Simulation summary

In the lab, ZnS (phase not stated) shows an ionisation energy of 7.5 eV. At the PBEsol level, the (11-20) surface of 15R-ZnS (R3m) (3.8 Å film) shows an ionisation energy of 6.15 eV. At the PBEsol level, a B(i)^0 center in FeN (iron mononitride) (I-4m2) (biaxial ε∥ = +2.4% on (001), 32 atoms/cell) shows a density of states N(E) averaged over approximately EF ± 0.4 eV of 0.480 states/eV per atom. Measurements on GaTe0.5Se0.5 (alloy, monoclinic, C2/m) find a band gap of 1.8 eV (nanostructure, photoluminescence). At the LDA level, a free-standing 2D crystal of ordered GaTe0.5Se0.5 (P3m1) (thickness of 3 layers) shows a calculated energy band gap of 0.80 eV. At the PBEsol level, a Pb(Ge)^0 center in PbGeO3 (lead metagermanate) (R-3c) (supercell of 40 atoms) shows a calculated HOMO-LUMO gap of 0.256 eV. Experimentally, Mo3TlTe3 (P63/m) has a volume of 25.20 Å³/atom (diffraction). At the PBEsol level, Mo3TlTe3 (P63/m) shows a volume of 25.1 Å^3/atom. In the lab, SnS2 (P-3m1) shows an ionisation energy of 6.44 eV (single crystal, 300 K, slight surface contamination, possible band bending, XPS). According to r2SCAN+D3(BJ), a free-standing 2D crystal of 2H-tin disulfide (thickness of 2 layers) has an ionisation energy of 7.03 eV. As measured, bulk InSb (ZnS type, F-43m) has a band gap of 0.17 eV (298 K). According to PBE, a (110)-oriented surface of InSb (indium antimonide) (9.2 Å thick layer) has a calculated energy band gap of 0.76 eV. According to PBE+D3(BJ), MoVS2Se2 (P-6m2) has a density of states N(E) averaged over approximately EF ± 0.4 eV of 0.392 states/eV per atom, a spin polarization near the Fermi level of -26.72 % and a largest local magnetic moment (spin contribution) of 0.635 μ_B. According to LDA, a (101)-oriented surface of ThCr2Si2-type BaCo2As2 (7.6 Å thick layer) has a density of states N(E) averaged over approximately EF ± 0.2 eV of 0.578 states/eV per atom and a largest local magnetic moment (spin contribution) of 0.001 μ_B. According to r2SCAN, a (100)-oriented surface of Hf4PdCd (C2/m) (17.8 Å thick layer) (remark: doubtful: it includes the strain energy of another functional's geometry) has a surface energy per unit area of 2.87 J m⁻². At the rVV10 level, a free-standing 2D crystal of Bi3SbTe6 (Cm) (thickness of 3 layers) (remark: doubtful) shows an electron affinity of 4.81 eV. At the r2SCAN+rVV10 level, C substituting for N (site 1 of 2) in BN (P-6m2) (1 in 24) shows a substitution energy of 4.39 eV. According to HSE06@PBE, a free-standing 2D crystal of CdSnCl4 (C2/m) (1L nanosheet) has an ionisation energy of 7.34 eV. At the PBEsol level, Ni3Cd2Sn2 (C2/m) (remark: doubtful: it includes the strain energy of another functional's geometry) shows a heat of formation of -0.09 eV per atom. At the PBEsol level, a slab cut parallel to the (111) plane of TiCo3 (≈8 Å thick, Co → Al substitution at the outermost Co sites) shows a ⟨dNN⟩ of 2.397 Å, a distance between the outermost atomic planes of 6.720 Å and a dNN between a substituted site and the rest of the film of 2.560 Å. According to PBEsol, KNaLi6Pb2O8 (P1) has a mean clamped-ion dielectric constant of 3.962 and a long-wavelength index of refraction (isotropic average) of 1.990. According to PBEsol, a (010)-oriented surface of V2TaMoC4 (C2/m) (6.0 Å thick layer) has a ⟨dNN⟩ of 1.997 Å, a film thickness t from the outermost nuclear positions of 4.569 Å and a shortest interatomic contact of 1.914 Å. At the PBEsol level, Al substituting for Si (next to 6 Ni, 1 Pt and 6 Si) in PtNi3Si4 (R3) (25% Al) shows a density of states N(E) averaged over approximately EF ± 0.4 eV of 0.290 states/eV per atom. At the PBE level, ScInSiGeO7 (P1) shows an average electron effective mass of 0.44 mₑ. At the r2SCAN level, an O(i)^0 center in Mg2Cd2Se3Te (Pmm2) (32-atom cell, chemical potentials of the pure elements) shows a ΔEf of -1.20 eV. According to PBEsol, a v(Ta)^0 center in ordered Ta0.5Nb0.5C (P-6m2) (supercell of 32 atoms) has a density of states N(E) averaged over approximately EF ± 0.4 eV of 0.351 states/eV per atom. According to PBEsol, Au3Cd2 (C2/m) has a lattice parameter a of 9.143 Å, a lattice constant b of 4.147 Å, a lattice constant c of 6.490 Å, a crystallographic density Dx of 15.11 g/cc, a ⟨dNN⟩ of 2.879 Å and a conventional-cell β of 133.2 °. According to PBE, a (100)-oriented surface of LiAl3 (I4/mmm) (6.1 Å thick layer) has a calculated energy band gap of 0.00 eV. According to r2SCAN+rVV10, a neutral S-on-W antisite (next to 3 S and 3 Te) in W2S3Te (P3m1) (24-atom cell, from the pure elements) (remark: doubtful: it includes the strain energy of another functional's geometry) has a ΔEf of 4.44 eV. At the PET-MAD-S 1.6 (machine-learned potential) level, a Zr(Y) center in AlB2-type yttrium diboride (substitution level 1/8) shows a substitution energy of -1.16 eV. According to PBE, a (11-20)-oriented surface of NiCuAl3 (P3m1) (6.1 Å thick layer) has a workfunction of 4.52 eV. At the revPBE level, a (100)-oriented surface of Fe4Ni (C2/m) (5.7 Å thick layer) shows a density of states N(E) averaged over approximately EF ± 0.2 eV of 0.990 states/eV per atom, a spin polarization near the Fermi level of -67.83 % and a largest local magnetic moment (spin contribution) of 2.967 μ_B. At the GFN1-xTB (tight binding) level, In2GaAlP4 (Cm) shows a volume of 23.8 Å^3/atom. As measured, Si (Fd-3m) has a surface energy of 1.81 J/m² (single crystal, (110) face, double cantilever beam). At the WC level, a (110)-oriented surface of β-tin silicon (16.9 Å thick layer) (remark: doubtful: it includes the strain energy of another functional's geometry) shows a surface energy per unit area of 1.31 J m⁻². At the HSE06@PBE level, a v(Ge)^0 center in Ge3N4 (germanium nitride) (I-43d) (supercell of 28 atoms) (remark: doubtful) shows a calculated width of the largest electronic gap close to EF of 1.236 eV. According to r2SCAN+D3(BJ), a S(Se)^0 center in HfZrS2Se2 (P-3m1) (supercell of 24 atoms) has an average outward breathing displacement of the defect's nearest neighbours of -0.024 Å and a displacement d_max of the most displaced host atom of 0.024 Å. At the PBEsol level, Si7C (C2/m) shows a lattice parameter a of 23.96 Å, a lattice constant b of 3.629 Å and a lattice constant c of 6.341 Å.